First-principles data

formula; symmetry; case; method; result; experiment
CuBS2; P41212, #92; -; r2SCAN meta-GGA; calculated lowest direct bandgap 2.28 eV; CuBS2 (I-42d): band gap 3.61 eV (powder, UV-Vis diffuse reflectance)
MgBe2S3; Cc; (010) surface; r2SCAN meta-GGA; adsorption energy of the undissociated H2 molecule with the r²SCAN meta-GGA -0.17 eV; -
Au; Cmcm; -; r2SCAN+D4; formation enthalpy 0.0 eV per atom; -
PbLa2Sb3Se2(001) surface; C2/m, #12; -; r2SCAN+rVV10; surface energy γ 0.3 J/m^2; -
lanthanum borate (LaBO3); R3m, #160; -; r2SCAN+rVV10; magnetization M 0.0 μB/atom; -
aluminium tantalate (AlTaO4); P-421m, #113; -; r2SCAN meta-GGA; formation enthalpy -3.2 eV per atom; -
Fe6MoSb4; I4mm, #107; -; r2SCAN meta-GGA; "area-averaged γ of the equilibrium crystal shape (ECS) 0.30 J/m^2; area fraction of the dominant facet family in the Wulff shape 88 %; Wulff shape flatness 1; elongation of the Wulff shape 4.07; particle sphericity from the Wulff construction 0.69; E_form (5 nm NP) 0.280 eV per atom"; -
CaC4; Cmcm, #63; -; r2SCAN meta-GGA; formation enthalpy 0.0 eV per atom; -
Sn4Cu3Pd12; I-43d, #220; -; r2SCAN meta-GGA; calculated energy band gap 0.0 eV; -
scheelite-type HfSiO4; I41/a; -; HSE06 hybrid DFT; "calculated lowest direct bandgap 6.89 eV; calculated band-gap energy (incl. SOC) 6.71 eV"; HfSiO4 (amorphous): band gap 6.0 eV
KNaLiBiO4; P2/c; -; r2SCAN+rVV10; mean atomic volume 13 A^3/atom; -
Ti2BN; I41/amd; (110) surface; r2SCAN meta-GGA; electron work function 3.6 eV; -
MnP-type rhodium silicide; -; H_i; r2SCAN meta-GGA; "binding energy E_b of one inserted H atom -0.59 eV; partial atomic volume of a single added H atom 4.6 Å3; H-induced change in net cell magnetic moment (one atom added) 0.00 μB"; -
La2AgSb3O11; Pn-3; -; DFT (PBEsol); bulk modulus B 126 GPa; -
Sb2TeSe2; Pnma; -; r2SCAN+rVV10; mean atomic volume 29 A^3/atom; Sb2TeSe2 (R3m): volume 28.79 Å³/atom (diffraction)
fcc lanthanum; Fm-3m, #225; -; r2SCAN+rVV10; "elongation of the Wulff shape 1; Wulff shape flatness 1; area-averaged γ of the equilibrium crystal shape (ECS) 0.89 J/m^2; E_form (5 nm NP) 0.256 eV per atom; particle sphericity from the Wulff construction 0.96"; -